{"compound": "scheelite-type scandium vanadate", "space_group": "I41/a, no. 88", "method": "SCAN+rVV10", "theoretical largest Eg near the Fermi energy [eV]": 2.753, "theoretical HOMO-LUMO gap [eV]": 2.753, "experiment": "ScVO4 (I41/amd): optical gap = 3.49 eV (77 K, lowest band of the luminescence excitation spectrum)"}
{"compound": "K2IrF6 (potassium hexafluoroiridate(IV))", "space_group": "P-3m1, no. 164", "method": "r2SCANh", "theoretical largest Eg near the Fermi energy [eV]": 2.436, "theoretical HOMO-LUMO gap [eV]": 1.431, "largest atomic spin magnetic moment [μ_B]": 0.784}
{"compound": "(111) NbW surface", "space_group": "Fd-3m, no. 227", "system": "18.5-Å-thick slab", "method": "HSE", "D(E) averaged from about 0.2 eV below to about 0.2 eV above EF [states/eV per atom]": 0.637}
{"compound": "MgTe (magnesium telluride)", "space_group": "P42/mnm, no. 136", "system": "(100) surface plane, 7.8-Å-thick slab", "method": "HSEsol", "valence band maximum below the vacuum level [eV]": 6.5}
{"compound": "AuAg4", "space_group": "I4/m, no. 87", "method": "r²SCAN", "formation energy per atom [eV per atom]": 0.0}
{"compound": "CuV2F12", "space_group": "P-1, no. 2", "system": "freestanding sheet, N = 2 layers", "method": "rVV10", "magnetic moment [μ_B/atom]": 0.1}
{"compound": "(110) TiIrZn2 surface", "space_group": "F-43m, no. 216", "system": "10.8-Å-thick slab", "method": "HISS+SOC", "remark": "doubtful: the cell's symmetry or starting geometry may have kept it from a lower structure", "D(E) averaged from about 0.2 eV below to about 0.2 eV above EF [states/eV per atom]": 0.428}
{"compound": "Tl2TiFCl4", "space_group": "P4/mmm", "system": "neutral Cl vacancy, 32-atom cell", "method": "PBE0", "theoretical HOMO-LUMO gap [eV]": 0.987, "total magnetic moment per cell [μ_B]": 5, "largest atomic spin magnetic moment [μ_B]": 1.210}